Calculated properties

compound & space group & measured & method & remark & formation enthalpy [eV atom⁻¹] \\
\hline
VCr$_3$ & Immm & - & revTPSS & doubtful: it includes the strain energy of another functional's geometry & -0.04 \\
hafnium indium carbide & R-3m & - & LDA & - & -0.78 \\
Al4SeS5 & P1 & - & SOGGA & - & -0.94 \\
Ga$_4$As$_3$Bi & P-43m & - & LDA & - & -0.19 \\
WNi$_6$Sn & P4/mmm & - & PET-OMat-S (machine-learned potential) & - & -0.11 \\
TaNiSi & F-43m & - & LDA & - & -0.41 \\
Zr$_3$ScCd$_4$ & I4mm & - & r²SCAN+SOC & - & -0.17 \\
lanthanum tungsten nitride & Pmc2$_1$ & - & SevenNet-l3i5 (machine-learned potential) & - & -1.05 \\
TiRuNiAl & F-43m & - & r²SCAN & - & -0.73 \\
NaTlS$_2$ & P-6m2 & - & SCAN & - & -0.64 \\
lithium niobate & P4mm & LiNbO3 (rhombohedral, R3c): formation enthalpy = -1342 kJ/mol (powder, 298 K, oxide melt solution calorimetry with thermochemical cycle) & LAK & - & -2.70 \\
BaSr3Cl4Br4 & I4mm & - & LDA & - & -2.61 \\
MoCuZn$_2$ & P4/mmm & - & LDA & - & -0.02 \\
Ir$_4$Sb$_4$TeSe$_3$ & R3 & - & r²SCAN & - & -0.51 \\
BaTi$_2$P$_2$ & I4/mmm & - & AM05 & - & -1.08 \\
Lu2BiTe & R-3m & - & PBEsol & - & -0.95 \\
Fr$_2$AgBiBr$_2$Cl$_4$ & I4/mmm & - & r²SCAN+D3(BJ)-ATM & - & -1.56 \\
HfNb$_2$RuN$_4$ & P3m1 & - & HSE06 & - & -0.74 \\
Zr$_2$Fe$_2$Sn & Cmmm & - & MACE-MPA-0 (machine-learned potential) & - & -0.30 \\
Pd3Pt5In4 & P-1 & - & vdW-DF-cx & doubtful: it includes the strain energy of another functional's geometry & -0.45 \\
Ag3Ge & Pm-3m & - & HSE06 & doubtful: it includes the strain energy of another functional's geometry & 0.12 \\
Hf$_2$NbC$_3$ & P-3m1 & - & BLYP & - & -0.92 \\
In2AlGaS4 & C2 & - & r²SCAN & - & -0.82 \\
CaC$_2$N$_2$Se$_2$ & C2/c & - & BLYP & doubtful: it includes the strain energy of another functional's geometry & -0.42 \\